DFT results

formula & symmetry & case & theory & result & experiment \\
\hline
ordered Ba₀.₅Sr₀.₅HfO₃ & #123 & pressure: 7.5 GPa & GGA-PBE & change in volume -4.233 % & - \\
simple cubic Bi & Pm-3m & - & GGA-PBE & bulk modulus 47 GPa & Bi (trigonal, R-3m): bulk modulus 32.5 GPa (single crystal, 300 K, Reuss value from single-crystal elastic constants) \\
BaTiO3 & Amm2 & +0.75% uniaxial strain along [001] & PET-OMat-S+D3(BJ) (machine-learned potential) & volume 13.2 Å³ per atom & unstrained BaTiO3 (Amm2): volume 12.87 Å³/atom (diffraction) \\
LiNbO3-type MgSiO$_3$ & - & - & rigid-ion Morse (force field) & elastic constant C44 77.30 GPa; Poisson's ratio (Hill average) 0.305; longitudinal speed of sound in a polycrystal 9.422 km/s; transverse speed of sound in a polycrystal 4.990 km/s; elastic Debye temperature 801.4 K & MgSiO3 (Pbca): Poisson's ratio 0.215 (295 K, Voigt-Reuss-Hill average of measured elastic constants); MgSiO3 (enstatite, Pbca): Debye temperature 719 K; MgSiO3 (perovskite, Pnma): longitudinal speed of sound 10.94 km/s (298 K), transverse speed of sound 6.49 km/s (298 K, ultrasonic) \\